When SnHfSi2O8 in P3m1 is calculated with MACE-MPA-0+D3(BJ) (machine-learned potential) (remark: without LO-TO splitting), the maximum zone-center phonon frequency (no LO-TO splitting) is 1097 cm⁻¹. We ran PET-OMAD-S (machine-learned potential) on Bi1 Ge1 In1 Te4 in I$\bar{4}$m2 (remark: without LO-TO splitting) and found that its maximum zone-center phonon frequency (no LO-TO splitting) is 125 cm⁻¹. When CoMo in Pm-3m is calculated with PET-OMat-S (machine-learned potential) (remark: without LO-TO splitting), the maximum zone-center phonon frequency (no LO-TO splitting) is 110 cm⁻¹. When B1 zirconium mononitride (+1% biaxial strain parallel to (001)) is calculated with PET-MAD-S 1.6 (machine-learned potential) (remark: without LO-TO splitting), the maximum zone-center phonon frequency (no LO-TO splitting) is 482 cm⁻¹. When Li1 O2 Sb1 in P4mm is calculated with vdW-DF-cx (remark: doubtful: it relaxed to a cell whose proportions differ from the given one's by over 8%; without LO-TO splitting), the maximum zone-center phonon frequency (no LO-TO splitting) is 533 cm⁻¹. We ran r²SCAN on rubidium hexafluoroplatinate(IV) in P$\bar{3}$m1 (sheared by +0.75% between the [11$\bar{2}$0] and [1$\bar{1}$00] axes) (remark: without LO-TO splitting) and found that its maximum zone-center phonon frequency (no LO-TO splitting) is 586 cm⁻¹. When AlB2-type tantalum diboride (-0.75% biaxial strain parallel to (0001)) is calculated with PBEsol (remark: without LO-TO splitting), the maximum zone-center phonon frequency (no LO-TO splitting) is 844 cm⁻¹. We ran SevenNet-0 (machine-learned potential) on wurtzite indium(III) arsenide (biaxially strained by +1% in the (0001) plane, cell otherwise fixed) (remark: without LO-TO splitting) and found that its maximum zone-center phonon frequency (no LO-TO splitting) is 185 cm⁻¹. As measured, InAs (P63mc) has a highest zone-centre phonon of 217.2 cm⁻¹ (nanostructure, 78 K, Raman scattering). We ran Stillinger-Weber (force field) on Hg2 S1 Se1 in P6$_3$mc (remark: without LO-TO splitting) and found that its maximum zone-center phonon frequency (no LO-TO splitting) is 339 cm⁻¹. When zirconium titanate in I$\bar{4}$m2 (+0.5% uniaxial strain parallel to [110]) is calculated with PBEsol (remark: without LO-TO splitting), the maximum zone-center phonon frequency (no LO-TO splitting) is 658 cm⁻¹. Experiment gives unstrained ZrTiO4 (alloy, Pbcn) a highest zone-centre phonon of 799 cm⁻¹ (Raman spectroscopy). When Al7As6Sb in I-4m2 is calculated with PET-OMAD-S (machine-learned potential) (remark: without LO-TO splitting), the maximum zone-center phonon frequency (no LO-TO splitting) is 379 cm⁻¹. We ran MACE-MPA-0+D3(BJ) (machine-learned potential) on In1 Li1 O6 P2 in C2 (remark: without LO-TO splitting) and found that its maximum zone-center phonon frequency (no LO-TO splitting) is 1001 cm⁻¹.